DFT results

Formula & Space group & System & Theory & Remark & Result & observed \\
\hline
In5NAs4 & R3m & - & PET-MAD-S 1.6 (machine-learned potential) & - & elastic stiffness constant C44 23.77 GPa; Poisson's ratio from the Hill-averaged bulk and shear moduli 0.323; empirical-model Hv 3.781 GPa; longitudinal sound speed in the polycrystalline material 4.079 km s⁻¹; aggregate shear-wave velocity V_S 2.085 km s⁻¹; elastic Debye temperature θ_D 236.0 K & - \\
Pb2GeSi & Pmm2 & - & LDA & - & cell volume per atom 29.3 Å³/atom & - \\
Si2CGe & P63mc & B substituting for C, 1 in 8 & r²SCAN & doubtful: it includes the strain energy of another functional's geometry & substitutional energy -1.35 eV & - \\
BiSbSeTe2 & C2/m & sheet, 3L & PBE+D3(BJ) & - & cleaving energy 0.42 J m-2 & - \\
ordered In0.5Al0.5Sb & R3m & - & GGA-PBEsol & - & lattice parameter a 4.478 Å; cell parameter along the c axis 21.93 Å & - \\
PdPt3 & Pm-3m & - & GGA-PBE & - & volumetric mass density 18.53 g cm⁻³; avg. NN distance r_NN 2.798 Å; lattice parameter a 3.957 Å; mean bond length at the Pd site for 12-fold coordination 2.798 Å; mean bond length at the Pt site for 12-fold coordination 2.798 Å & - \\
In3AsSb2 & P3m1 & - & SevenNet-0 (machine-learned potential) & - & heat of formation -0.14 eV per atom & - \\
(0001) Ni2O3 surface & R-3c & 4.4 Å thick film & r²SCAN & - & ionisation energy 5.65 eV & - \\
CrS4Ta & P-6m2 & neutral vacant sulfur site (VS) (next to 3 Ta), 24-atom host supercell & GGA-PBE & - & density of states within about 0.4 eV of the Fermi energy 0.452 states/eV per atom & - \\
Be3O4Zn & Amm2 & - & GGA-PBE & - & static dielectric constant κ 8.7 & - \\
ordered In0.25Ga0.75Sb0.25P0.75 & R3m & - & GFN1-xTB (tight binding) & - & bulk modulus K 69 GPa & - \\
epsilon-Ti2N & P42/mnm & (001) surface, 9.1 Å film & GGA-PBEsol & - & density of states within about 0.2 eV of the Fermi energy 0.869 states/eV per atom & - \\
L10 FePt & P4/mmm & under +1.6% of biaxial strain in the (001) plane & GGA-PBE & - & lattice parameter a 2.767 Å; cell parameter along the c axis 3.708 Å & unstrained FePt (P4/mmm): a = 2.724, c = 3.72 Å (X-ray diffraction) \\
CLi & Immm & boron dopant on a carbon site (BC), 1-in-16 doping, with -1.5% equibiaxial strain parallel to (100) & HSE06@PBE & doubtful & calculated widest gap in the density of states around E_F 1.807 eV & - \\
BrOTi & Pmmn & sheet, number of layers: 1 & r2SCAN+D3(BJ) & - & avg. NN distance r_NN 2.211 Å; out-of-plane distance between the outermost atoms 5.154 Å; lattice parameter a 3.370 Å; cell parameter along the b axis 4.043 Å & - \\
(0 1 0) Al3As4Ga3Sb2 surface & Cm & 18.8 Å thick film & GGA-PBE & - & calculated minimum direct band gap 0.643 eV & - \\
Al3CoNi & R3m & - & GGA-PBEsol & - & lattice parameter a 2.727 Å; cell parameter along the c axis 30.90 Å & - \\
ordered AlAs0.25P0.75 & P-43m & - & GGA-PBEsol & - & hole effective mass m_h* harmonically averaged over directions 0.304 m_0 & - \\
NbCd3 & Pm-3m & (111) surface, 4.9 Å film & BLYP & - & density of states within about 0.2 eV of the Fermi energy 1.070 states/eV per atom & - \\
(1 0 0) AsNbSi surface & P4/nmm & 10.4 Å thick film & LDA & - & density of states within about 0.2 eV of the Fermi energy 0.423 states/eV per atom & - \\
Na4SeS5 & Cm & - & PET-OMat-S+D3(BJ) (machine-learned potential) & - & heat of formation -0.80 eV per atom & - \\
(1 0 1) θ-Al2Cu surface & I4/mcm & 7.6 Å thick film & GGA-PBE & - & surface energy per unit area 1.10 J m-2 & - \\
Na8IrPtO8 & P4/m & - & r²SCAN & doubtful: a missing or small moment may come from starting with too little spin, or none & density of states within about 0.4 eV of the Fermi energy 0.733 states/eV per atom & - \\
GeSiW & I4mm & - & GGA-PBE & - & heat of formation -0.10 eV per atom & - \\
Hf2Se3Te3Zr & P3m1 & - & r²SCAN & - & density of states within about 0.4 eV of the Fermi energy 0.166 states/eV per atom & - \\
Ge3NiPt5Si & Amm2 & antimony dopant on a germanium site (SbGe) (7-fold site), 1 of 9 replaced & r²SCAN & - & substitutional energy 0.60 eV & - \\
CdSb & Pbca & - & SevenNet-l3i5 (machine-learned potential) & - & cell volume per atom 30.4 Å³/atom & volume = 28.46 Å³/atom (diffraction) \\
(11-20) BiPdPtSb surface & P3m1 & 8.4 Å thick film & BLYP & doubtful & density of states within about 0.2 eV of the Fermi energy 0.350 states/eV per atom & - \\
ordered Sn0.75Si0.25 & P-4m2 & neutral interstitial lithium atom (Li_{i}), 32-atom cell, Sn-rich growth conditions & PET-OMAD-S (machine-learned potential) & - & defect formation energy -0.46 eV & - \\
InCl & Cmcm & (001) surface, 20.3 Å film & r²SCAN & - & avg. NN distance r_NN 2.807 Å; vertical distance between the film's topmost and bottommost nuclei 17.50 Å; minimum nearest-neighbour distance 2.713 Å & - \\
(0 1 0) B4ReTh surface & Cmmm & 14.3 Å thick film & r²SCAN & - & electron work function 3.11 eV & - \\
Bi3S2Sb3SeTe6 & Cm & - & LDA & - & heat of formation -0.29 eV per atom & - \\